Sc$_{4}$AuNi$_{2}$Zn (space group R$\bar{3}$m) / DFT-PBEsol / single-crystal elastic constant C33 156.1 GPa / single-crystal elastic constant C44 34.43 GPa / Poisson's ratio ν$_{H}$ in the Hill approximation 0.347 / longitudinal wave speed c$_{L}$ in a polycrystal 4.782 km/s / S-wave velocity of the polycrystalline material 2.317 km/s / θ$_{D}$ from the mean sound velocity 302.0 K
InGa$_{2}$P$_{2}$Sb (space group Imm2) / DFT-r2SCAN / V/N 24.5 Å3/atom
Rb$_{2}$SrSn$_{2}$Se$_{4}$ (space group C2/m) / SG4 / electron effective mass m* 0.32 mₑ
CaTcF$_{6}$ (space group R$\bar{3}$) / PET-MAD-S 1.6 (machine-learned potential) / G$_{Hill}$ 21.84 GPa / Hill-averaged Young's modulus 58.41 GPa / energy per atom referenced to the P312 structure -5.80 meV atom⁻¹ / Poisson's ratio ν$_{H}$ in the Hill approximation 0.337 / longitudinal wave speed c$_{L}$ in a polycrystal 5.582 km/s / S-wave velocity of the polycrystalline material 2.765 km/s
C$_{6}$H$_{7}$NTe$_{3}$ (space group P2$_{1}$/m) / SG4 / calculated band gap 0.30 eV
CoNi2Hg (space group P4/mmm), on the lattice of CoNi2Zn / DFT (LDA) / calculated band gap 0.00 eV
NbRu$_{2}$Zn (space group Fm$\bar{3}$m) / DFT-HSE06 / E$_{form}$ -0.42 eV atom⁻¹
Ti$_{6}$O (space group P$\bar{3}$1m), -3.6% biaxial strain in the (11-20) plane / DFT-r2SCAN / V/N 14.6 Å3/atom [observed: unstrained Ti6O (P-31m): volume = 15.43 Å³/atom (diffraction)]
Ti$_{4}$PdPtNi$_{2}$Si$_{4}$ (space group Pm) / TPSS / electron effective mass m* 1.22 mₑ
As$_{4}$Te$_{5}$ (space group P2$_{1}$/m), at 1.5 GPa / mBJ / calculated smallest direct gap 0.984 eV
LiAlSiGeO$_{6}$ (space group P2), -0.5% biaxial strain in the (010) plane / DFT-r2SCAN / electron effective mass m* 0.52 mₑ
BeCdZnSe3 (space group Imm2), -2.4% uniaxial strain along [010] / mBEEF / V/N 22.5 Å3/atom
CdHfF$_{6}$ (space group P4/mmm), P4/mmm order with 67% unlike pairs / HSE06+BSE / optical transition energy (median) 9.667 eV
Cd$_{5}$Se$_{2}$Te$_{3}$ (space group Immm) / DFT-r2SCAN / E$_{form}$ -0.48 eV atom⁻¹
Ba$_{2}$CoZnO$_{2}$S$_{2}$ (space group P3m1), +3.6% biaxial strain in the (0001) plane / DFT-HSE06 / calculated band gap 2.65 eV
Hf2InP (space group P63/mmc) / DFT-r2SCAN / E$_{form}$ -0.86 eV atom⁻¹